First-principles data

According to HSE06, Ge1 Te4 Zn2 (#82) has a lowest zone-centre optic mode frequency (negative when imaginary) of 57.30 cm-1. According to GGA-PBEsol, C2 Mg1 (#136) (+1% biaxial strain in (001), no Poisson relaxation) has a lowest zone-centre optic mode frequency (negative when imaginary) of -99.70 cm-1, an orientationally averaged electronic relative permittivity εr,∞ of 4.219, a static refractive index n(0) averaged over directions of 2.054 and a signed birefringence (nε − nω) of -0.170. At the PET-MAD-S 1.6 (machine-learned potential) level, Mg2 O3 Zn1 (#139) (+1.2% strain applied along the [110] axis) shows an energy difference ΔE with respect to the unstrained lattice of 0.940 meV atom⁻¹ and a stress along the uniaxial loading direction (positive for tension) of 2.606 GPa. According to GGA-PBEsol, Cd1 Mg2 O6 Zn3 (#156) (biaxial ε∥ = -1.6%, (10-10) plane) has a computed electronic band gap of 1.35 eV. According to LDA, scheelite-type YVO4 has a heat of formation of -3.34 eV/atom. According to GGA-PBEsol, Al3 In1 P2 Sb2 (#160) (biaxial ε∥ = +1%, (0001) plane) has a computed electronic band gap of 0.38 eV. At the r²SCAN level, Cu1 Ni1 Ru2 (#99) (same cell size and shape as Ru2PtNi) shows a mean nearest-neighbor separation of 2.601 Å and an avg. NN distance at the Cu site (12 neighbors) of 2.668 Å. At the r²SCAN level, Fe2 Si3 Sn1 (#107) shows a heat of formation of 0.04 eV/atom. At the HSE06 level, Cu1 Hf1 Rh1 Sn1 (#216) shows a heat of formation of -0.67 eV/atom. At the r²SCAN level, Ca1 P2 Si1 (#122) shows a directionally averaged hole effective mass (harmonic mean) of 0.420 mₑ and a maximum phonon frequency at Γ (simulation cell) of 506.4 cm-1. According to LDA, Cu3AsTe4 (I-42m) (+2% uniaxial strain along [100]) has a computed electronic band gap of 0.00 eV. At the PET-OMAD-S (machine-learned potential) level, Al2 Ga1 V3 Zn6 (#12) (remark: without LO-TO splitting) shows a top zone-centre optical mode of 345 cm-1. According to MS2, O6 Sb1 Sr2 Y1 (#12) (remark: doubtful: it includes the strain energy of another functional's geometry) has a heat of formation of -2.90 eV/atom. According to optPBE-vdW, Pb2 Se4 Sn1 Zn1 (#10) has a cell volume per atom of 27.2 A^3/atom. At the GGA-PBEsol level, LiCo2GaS4 (I-42m) (remark: without LO-TO splitting) shows a top zone-centre optical mode of 430 cm-1. According to PET-OMat-S (machine-learned potential), Be1 Mn1 O4 Zn2 (#121) (-0.8% strain applied along the [110] axis) has a lowest zone-centre optic mode frequency (negative when imaginary) of 132.4 cm-1. At the TM level, S1 Sc2 (#164) (+2.4% strain applied along the [1-100] axis) shows a cell volume per atom of 20.7 A^3/atom. According to MS2, B4 Hf1 Zr1 (#51) (2:2 superlattice) (remark: doubtful: it includes the strain energy of another functional's geometry) has a heat of formation of -1.03 eV/atom. At the GGA-PBEsol level, baddeleyite-type HfO2 (at 6 gigapascals) (remark: without LO-TO splitting) shows a top zone-centre optical mode of 767 cm-1. In experiments on HfO2 (P21/c) at ambient pressure, the highest zone-centre phonon is 773 cm⁻¹ (Raman scattering). At the PET-OMat-S (machine-learned potential) level, Ru1 Ta5 (#12) (-1.5% strain applied along the [010] axis) shows a lowest zone-centre optic mode frequency (negative when imaginary) of 112.7 cm-1. At the PET-OMAD-S (machine-learned potential) level, ω-Nb (#191) (-1.5% strain applied along the [1-100] axis) (remark: without LO-TO splitting) shows a top zone-centre optical mode of 177 cm-1. At the GGA-PBEsol level, S1 Se2 Te1 Zn4 (#12) shows a computed electronic band gap of 0.00 eV. At the r2SCAN+rVV10 level, In1 Nb2 Ru3 (#123) shows a near-Fermi-level density of states (DOS, window half-width ≈ 0.2 eV) of 0.789 states/eV per atom. According to PET-OMat-S (machine-learned potential), S4 Ta1 Tl3 (#217) has a lowest zone-centre optic mode frequency (negative when imaginary) of 16.91 cm-1.